Computed values

Q: What does GGA-PBEsol give for CoAg3Cu4 (Pmm2)?
A: The energy of formation is 0.2 eV per atom.

Task: estimate the LC-ωPBE result for C9H5N (P-1, No. 2) (under biaxial strain of -0.75% in the (001) plane).
Answer: computed band gap 9.1 eV

Task: estimate the SevenNet-l3i5 (machine-learned potential) result for Cu3Se2 (R32, No. 155) (lattice fixed to that of Pd3Se2).
Answer: shear modulus (Hill average) 13.11 GPa, Young's modulus (Hill average) 34.28 GPa, elastic constant C11 53.87 GPa, elastic constant C12 18.60 GPa, elastic constant C13 21.69 GPa and elastic constant C33 38.17 GPa

Task: estimate the r2SCAN meta-GGA result for SnRb2Br2I2 (I4/mmm, No. 139) (lattice fixed to that of Rb2GeBr2I2).
Answer: hole mass (harmonic mean over directions) 0.083 m_e, shear modulus (Hill average) 7.37 GPa, Young's modulus (Hill average) 20.09 GPa, elastic constant C11 65.08 GPa and elastic constant C12 11.13 GPa

Task: estimate the r2SCAN meta-GGA result for In2S3 (Cc, No. 9) (-1.5% uniaxial deformation along [010]).
Answer: mean electron mass 0.24 electron masses

Q: What does MACE-MPA-0 (machine-learned potential) give for Ga8CoLa2 (P4/mmm, No. 123)?
A: The elastic constant C44 is 44.76 GPa, the Poisson's ratio (Hill average) is 0.218, the longitudinal speed of sound in a polycrystal is 4.330 km/s, the transverse speed of sound in a polycrystal is 2.601 km/s and the elastic Debye temperature is 314.6 K.

Task: estimate the GGA-PBEsol result for Be2GeSiAs4 (Fmm2, No. 42).
Answer: computed band gap 0.2 eV

Task: estimate the r2SCAN meta-GGA result for ZrCdN2 (P3m1, No. 156) (lattice fixed to that of ZnZrN2).
Answer: mean distance to the nearest neighbour 2.083 Å and mean distance from the Cd site to its 4 nearest neighbours 2.172 Å

Task: estimate the GGA-PBEsol result for Ga2AgS3Cl (Cm, No. 8).
Answer: shear modulus (Hill average) 15.54 GPa, Young's modulus (Hill average) 40.19 GPa, Poisson's ratio (Hill average) 0.293, longitudinal speed of sound in a polycrystal 3.693 km/s and transverse speed of sound in a polycrystal 1.997 km/s

Experimentally, C22H24S2 (P-1) at ambient pressure has a volume of 9.79 Å³/atom (300 K, diffraction).
Task: estimate the PET-OMat-S+D3(BJ) (machine-learned potential) result for C22H24S2 (P-1) (at 0.5 GPa).
Answer: volume 9 Å³ per atom

Task: estimate the r2SCAN meta-GGA result for fluorite-type Sn2Pt (under +6.75% shear between [110] and [001]).
Answer: mean distance to the nearest neighbour 2.752 Å, shortest distance from Pt to its first shell of neighbours 2.752 Å and longest distance from Pt to its first shell of neighbours 2.864 Å

In experiments on ZnO (P63mc), the refractive index is 2.02 (average, white pigment).
Q: What does G0W0+BSE give for rock-salt ZnO (Fm-3m)?
A: The refractive index at 589 nm with excitons is 2.161.

Task: estimate the GGA-PBEsol result for Nb2Li3S11 (C2/c, No. 15).
Answer: energy of formation -0.8 eV per atom

Task: estimate the HSEsol result for Ruddlesden-Popper Ba2ZrO4 (I4/mmm) (+3% uniaxial strain along [001]).
Answer: computed smallest direct gap 4.857 eV and median energy of the optical transitions 9.850 eV

Task: estimate the rVV10 result for C10H12P2O4 (P-1, No. 2) (at a pressure of 0.5 GPa).
Answer: hole mass (harmonic mean over directions) 2.044 m_e

Q: What does HSE06 hybrid DFT give for Al2CdO4 (P21/m, No. 11) (under biaxial strain of +1% in the (001) plane)?
A: The computed smallest direct gap is 4.280 eV.

Q: What does WC give for Pt2Fe3 (I4/mmm, No. 139) (lattice fixed to that of Fe3Co2)?
A: The computed band gap is 0.0 eV.

Task: estimate the SOGGA result for Cu7MgS5Se3 (P3m1, No. 156) (under biaxial strain of +1.5% in the (0001) plane).
Answer: density of states within about 0.4 eV of the Fermi level 0.741 states/eV per atom, energy relative to the unstrained cell 2.140 meV/atom and mean in-plane stress, positive in tension 1.369 GPa

Task: estimate the HSE06+D3 result for LaClAt2 (R3m, No. 160) (under biaxial strain of +3% in the (0001) plane).
Answer: computed smallest direct gap 2.906 eV and hole mass (harmonic mean over directions) 0.535 m_e

Task: estimate the r2SCAN meta-GGA result for CsRbNiBr5 (Imm2).
Answer: mean electron mass 2.21 electron masses

Q: What does r²SCAN+D3(BJ) give for Sr3As2O4Te2 (R-3m, No. 166)?
A: The computed smallest direct gap is 2.014 eV.

Q: What does HSE06 hybrid DFT give for Ga2InBN4 (R3m, No. 160)?
A: The energy of formation is -0.2 eV per atom.

Q: What does r2SCAN meta-GGA give for Rh5V4Nb (P4/mmm, No. 123) (-1.2% uniaxial deformation along [100])?
A: The lattice constant c is 18.44 Å, the density is 9.760 g/cm³, the mean distance to the nearest neighbour is 2.636 Å, the shortest distance from Nb to its first shell of neighbours is 2.717 Å, the longest distance from Nb to its first shell of neighbours is 2.821 Å and the mean transverse strain is 0.318 %.

Task: estimate the HSE12 result for Al5Ni4Ti (P4/mmm, No. 123) (under biaxial strain of -1% in the (001) plane).
Answer: density of states within about 0.2 eV of the Fermi level 0.248 states/eV per atom